Simulation summary

Experimentally, Ni (Fm-3m) has a saturation moment per atom of 0.606 μB (fcc, 0 K). PBEsol gives Ni (nickel) a net magnetic moment of 0.6 μB per atom.
PBE+SOC predicts that Pd2SeTe (P-6m2) (+2% biaxial strain in the (0001) plane, other dimensions held) has a calculated band gap of 0.0 eV.
Experiment gives Y3FeB7 (Cmcm) a volume of 11.59 Å³/atom (diffraction). PBEsol gives orthorhombic Y₃FeB₇ (Cmcm, #63) a volume of 11 Å³ per atom.
In experiments on unstrained Te (hexagonal, P3121), the band gap is 0.34 eV. PBE+D3(BJ) predicts that tellurium-I (-3% isotropic strain within the (0001) plane) has a calculated band gap of 0.0 eV.